DFT results

Cu2MgSnTe4 (I-42m) | DFT (r2SCAN) | r2SCAN-BTE phonon thermal conductivity at 300 K, maximised over all directions: 6.43 W/m-K | κ_L(isotopically pure)/κ_L(natural) − 1 (r2SCAN, 300 K): 1.7 %
ordered Hg0.2Cd0.8Te (R3m) | AMSET without the carriers' screening of phonons (r²SCAN's bands fitted to HSE06's, with spin-orbit coupling) | μ_h (AMSET, 300 K): 70 cm²/Vs | maximum p-type power factor at 300 K from AMSET: 4.3 μW/(cm K²) | S (AMSET, p = 10¹⁹ cm⁻³, T = 300 K): 223 μV K⁻¹ | figure of merit zT at 300 K and optimal hole doping, using an assumed value of κ_l: 0.11 | AMSET hole mobility along the second-best axis at 300 K: 99 cm²/Vs | inverse hole lifetime due to polar phonons in the impurity-free crystal at 300 K: 56.0 per ps
Nd3Pd6Sb5 (Pmmn) | DFT (r2SCAN) | mass per unit volume: 9.13 g/cc | energy above the lowest-energy combination of other phases: -5 meV/atom | DOS(E_F): 0.42 per eV per atom
GeSi3O8 (Immm) | r²SCAN, at 300 K with vibrations | r2SCAN volume at 300 K including vibrational effects: 8.25 Å³ per atom
Al2GeO4(OH)2 (C2/c) | DFT (r2SCAN) | mass per unit volume: 3.81 g/cc | energy above the lowest-energy combination of other phases: 7 meV/atom | E_coh: 5.28 eV/atom
AuGeTe (Pmn21) | r²SCAN+D4 | exfoliation energy (E_exf): 19.3 meV Å⁻²
SmAgO2 (R-3m), temperature: 300, mass of: Sm, mass: 65.4 | Boltzmann equation in the hybrid HSE06, with Sm's mass set to 65.4 | κ_C/(κ_P + κ_C) at T = 300 K (phonon BTE, HSE06, mass substitution on one element): 0.76 % | 4ph share of the total scattering rate of heat-carrying phonons at 300 K (HSE06 phonon BTE, mass substitution on one element): 14.9 % | Λ_50% of κ_L accumulation (300 K, BTE, HSE06, one element's mass changed): 63.2 nm | κ_L along a at 300 K (HSE06 BTE, one element's mass changed): 14.85 W/m-K | κ_L along b at 300 K (BTE, HSE06, one element's mass modified): 14.85 W/m-K | c-axis κ_L at 300 K (HSE06, phonon BTE, one element's mass modified): 23.94 W/m-K
CuHg2InSe4 (Cm), temperature: 300 | PET-MAD, anharmonic (SCPH), static frequency at 300 K, on a structure that the potential relaxed and DFT didn't | static ω(Γ) of the lowest optical branch at T = 300 K (SCPH, MLIP): 21 cm⁻¹
Tb2MgSe4 (Fd-3m) | DFT (r2SCAN) | average volume per atom: 28.3 Å³ per atom
Mn3AlC (Pm-3m) | DFT (r2SCAN) | largest local moment: 2.98 Bohr magnetons | saturation magnetic polarisation J_s: 0.00 T | absolute DOS spin polarization at E_F: 0.00 % | energy gain of the FM state over the most stable alternative spin configuration: -16 meV per magnetic atom [observed: ordered moment = 1.25 μB (perovskite type, for Mn), net moment = 0.72 μB/atom (extrapolated to 0 K, from the saturation magnetisation, on an induction-melted alloy)]
ZnAlPS (R3m) | r²SCAN+rVV10 | α_V/3 at 300 K (r2SCAN, full QHA): 5.5 ×10⁻⁶ K⁻¹ | percentage of the positive CTE contribution offset by negative-Grüneisen modes at 300 K (r2SCAN): 11 % | adiabatic temperature rise per unit pressure at 300 K from dispersion-corrected r2SCAN: 2.71 K/GPa
Ca2Ru5Ga9 (I4/mmm) | isotropic Eliashberg theory in r²SCAN | r2SCAN superconducting transition temperature from isotropic Eliashberg theory including any spin-orbit correction: 0.0 K
Y4As3 (R-3m) | DFT (r2SCAN) | average volume per atom: 26.8 Å³ per atom
CuMg2O3 (Immm) | r²SCAN+U | average volume per atom: 9.3 Å³ per atom
Ni2SiO4 (Fd-3m) | r²SCAN+U | thermal-conductivity-weighted median phonon mean free path Λ_50 at 300 K (Boltzmann transport, r2SCAN with Hubbard U): 124.0 nm | four-phonon scattering fraction for heat-carrying modes at 300 K from the Boltzmann transport equation with r2SCAN+U: 3.0 %
LaPd2Sb2 (P4/nmm), (102) face | DFT (r2SCAN) | work function φ: 3.97 eV